Simulation summary

* KLaMoO4 in P4/nmm, In substituting for Mo, 1 in 4: GGA-PBEsol mean density of states in a window of roughly ±0.4 eV centred on EF 0.303 states/eV per atom, electron spin polarization in an energy window around EF 49.56 %, cell spin magnetic moment 3.719 μ_B, highest spin moment of any atom 0.501 μ_B
* KTl2Bi3S6 in C2/m: DFT-LDA formation energy per atom -0.71 eV atom⁻¹
* GaBSb2 in R3m, neutral Sb on the Ga site, 28-atom cell, from the pure elements: revPBE (remark: doubtful: it includes the strain energy of another functional's geometry) ΔEf 2.41 eV
* K4ZnAs2 in R-3m: PET-OMAD-S+D3(BJ) (machine-learned potential) volume 33.1 Å^3/atom [measured: volume = 36.67 Å³/atom (293 K, diffraction)]